ReWS2Se2 (Cm, No. 8) / r2SCAN+D3(BJ) / calculated band gap: 0.0 eV
RbK2I3 (P-3m1) / HSE06 / calculated band gap: 4.8 eV
In2Rb2Se3S (Pm, No. 6) / HSE06 / calculated band gap: 2.0 eV
ZrHf4C2N3 (100) (C2/m, No. 12), slab thickness = 9.3 Å / HSE12 / calculated band gap: 0.0 eV
TiBaO3 (C2/m, No. 12) / HSE06 / calculated band gap: 5.4 eV [observed: TiBaO3 (tetragonal, P4mm): band gap = 3.2 eV]
PbCa2Br6 (10-10) (P-31m, No. 162), slab thickness = 6.3 Å / PBEsol / calculated band gap: 3.5 eV
Zr8N2O3 (110) (C2/m, No. 12), slab thickness = 16.4 Å / HSE03 / calculated band gap: 0.0 eV
SnIn8 (I4/mmm, No. 139) / r2SCAN / calculated band gap: 0.0 eV
Bi (P63/mmc, No. 194) / HSE06 / calculated band gap: 0.0 eV [observed: Bi (phase not stated): band gap = 0.8 eV (monolayer, planar honeycomb bonded to SiC(0001), topologically nontrivial gap)]
ordered In0.25Al0.75As (11-20) (P3m1, No. 156), slab thickness = 6.1 Å / N12-SX / calculated band gap: 1.6 eV
WSSe (Pm, No. 6), 2D sheet, 1 layer thick / HSE06+D3(BJ) / calculated band gap: 2.1 eV [observed: WSSe (P3m1): optical gap = 1.89 eV (film, 1 layer, 4 K, reflectance contrast and photoluminescence)]
YZrBi (I4/mmm) / HSE06 / calculated band gap: 0.0 eV
CuNiLaSi2, (100) surface slab, around 8 Å in thickness, indices relative to the ordered structure's axes / r2SCAN / calculated band gap: 0.0 eV
Pb2O3 (001) (Pnma, No. 62), slab thickness = 8.8 Å / HISS / calculated band gap: 2.2 eV
InSb2S4Cl (C2/m, No. 12) / LDA / calculated band gap: 1.4 eV [observed: band gap = 1.8 eV (UV-vis diffuse reflectance)]
Ba2As, (100) film, about 10 Å thick, with Sr for the outermost Ba / HSE06 / calculated band gap: 0.0 eV
Ga3AuSc2 (11-20) (P3m1, No. 156), slab thickness = 4.3 Å / AM05 / calculated band gap: 0.0 eV
In3Ga2AsSb4 (Cm), (010) surface, 8.9 Å film / HISS / calculated band gap: 1.4 eV
Mo2Nb2Zr, (001) surface slab, about 9 Å thick, orientation given in the ordered crystal's axes, with tungsten in place of the outermost molybdenum / PBEsol / calculated band gap: 0.0 eV
NiCoFe10 (P-1, No. 2) / HISS / calculated band gap: 0.0 eV
Sc5Co4Ga (P4/mmm), (101) surface, 9.2 Å film / PBEsol / calculated band gap: 0.0 eV
AlGa2Hf2 (Fdd2, No. 43) / BLYP / calculated band gap: 0.0 eV
VGeSb, (100) surface slab, about 7 Å thick, orientation given in the ordered crystal's axes, with tantalum in place of the outermost vanadium / HSE06 / calculated band gap: 0.0 eV
SnZnTl2Se4 (100) (I-42m, No. 121), slab thickness = 12.0 Å / BEEF-vdW / calculated band gap: 0.9 eV
TlRbS (110) (C2/m, No. 12), slab thickness = 4.2 Å / r2SCAN / calculated band gap: 2.1 eV
α-Li2O (110), slab thickness = 14.6 Å / GW (G0W0@PBE) (remark: doubtful) / calculated band gap: 5.8 eV [observed: bulk Li2O (Fm-3m): band gap = 8.0 eV (single crystal)]
Bi2SrLi4 (11-20) (R-3m, No. 166), slab thickness = 4.8 Å / HSE12+SOC / calculated band gap: 0.9 eV
RuCo2Al, (110) film, about 8 Å thick, with Pt for the outermost Al / HSE06 / calculated band gap: 0.0 eV
AgRh3Ni3Pt2 (Cm) / MS-B86bl / calculated band gap: 0.0 eV
Ga3Co4Mg (R-3m, No. 166) / HISS / calculated band gap: 0.0 eV
Ba2Se3 (010) (P-1, No. 2), slab thickness = 9.8 Å / PBEsol / calculated band gap: 1.7 eV
SnMg4Sb (101) (P4/mmm, No. 123), slab thickness = 3.9 Å / LDA / calculated band gap: 0.0 eV